First-principles data

FeOCl-type zirconium nitride iodide
functional: PBE0@PBE
theoretical band gap: 3.12 eV

HfZr2O6 (#164), at 2 GPa
functional: PBEsol
theoretical band gap: 3.33 eV

ordered SnS1.75Se0.25 (#160), +0.75% uniaxial strain along [1-100]
functional: PBE0@PBE
theoretical band gap: 2.44 eV

CsPbBr2I (#38)
functional: HSE06@PBE
theoretical band gap: 1.87 eV

ordered Ge2.5Si0.5N4 (#6)
functional: rSCAN
theoretical band gap: 2.79 eV

Ca2AlTaO6 (#123)
functional: rev-vdW-DF2
theoretical band gap: 1.74 eV

InAlSb2 (P3m1), +3.6% shear strain between [11-20] and [0001]
functional: HSE06@PBE
theoretical band gap: 1.04 eV

SrH2 (Fm-3m)
functional: GW (G0W0 from PBEsol)
theoretical band gap: 2.68 eV

InGe2TaTe8 (Cm), -0.75% uniaxial strain along [010]
functional: PBE+D3(BJ)
theoretical band gap: 0.00 eV

magnesium sulfide (#186), -0.5% uniaxial strain along [1-100]
functional: PBEsol+D3
theoretical band gap: 3.47 eV

In2O3 (Pnma)
functional: TPSS
theoretical band gap: 0.35 eV
expt.: In2O3 (Ia-3): band gap = 2.95 eV (ceramic, diffuse reflectance)

Sr2ZnWO6 (P21/c), +2% biaxial strain in the (001) plane
functional: LDA
theoretical band gap: 2.82 eV

HfTiS4 (Cmmm), on the lattice of HfTiSe4
functional: PBEsol
theoretical band gap: 0.17 eV

Sr2ZrTiO6 (#87)
functional: PBE
theoretical band gap: 2.76 eV

InGaO3 (#155), R3 order with 75% unlike pairs
functional: HSE06@PBE
theoretical band gap: 2.88 eV
expt.: InGaO3 (β-Ga2O3 type, C2/m): band gap = 3.3 eV (approximate)

ordered Cd0.8Zn0.2Te (#44), -3% biaxial strain in the (001) plane
functional: PBE
theoretical band gap: 0.64 eV
expt.: Cd0.8Zn0.2Te (alloy, F-43m): optical gap = 1.57 eV (300 K, transmission cut-on energy, optical transmission)

ordered CuTe0.5Se0.5 (#156)
functional: r2SCAN
theoretical band gap: 0.00 eV

carbon (#227)
functional: HSE06
theoretical band gap: 5.33 eV
expt.: band gap = 5.45 eV (diamond, undoped)

InAl5Sb6 (#156)
functional: PBE0
theoretical band gap: 2.20 eV

WSnS4 (#164), on the lattice of WReS4
functional: vdW-DF-cx
theoretical band gap: 0.00 eV

In3As2Sb (#1)
functional: LDA
theoretical band gap: 0.00 eV

Ni2Cu3Al3 (C2/m)
functional: vdW-DF-cx
theoretical band gap: 0.00 eV

SrIn2Si2 (#139), on the lattice of SrAg2Si2
functional: PBE
theoretical band gap: 0.00 eV

FeCu3 (#123), -1.2% biaxial strain in the (001) plane
functional: PBEsol
theoretical band gap: 0.00 eV

Ba3Sn2 (#96), -0.5% uniaxial strain along [001]
functional: PBE+D3(BJ)
remark: doubtful: the k-points may have missed a band edge, or a crossing of bands
theoretical band gap: 0.47 eV

Pb2HfTiO6 (#123)
functional: PBE
theoretical band gap: 1.69 eV

RuCuAl4 (#123), at 2.5 GPa
functional: WC
theoretical band gap: 0.00 eV

Ba2Na2CS (#187)
functional: PBEsol
theoretical band gap: 0.35 eV

PbSi5Ge4C2 (#8), +1.5% biaxial strain in the (001) plane
functional: LDA
theoretical band gap: 0.00 eV

ScPb2TaO6 (#38), -1% uniaxial strain along [001]
functional: LDA
theoretical band gap: 2.71 eV

monoclinic tungsten trioxide (#14)
functional: PBE
theoretical band gap: 1.44 eV
expt.: band gap = 2.7 eV (indirect)

Co2NiSi6 (#139), +2% uniaxial strain along [100], other dimensions held
functional: PBE
theoretical band gap: 0.00 eV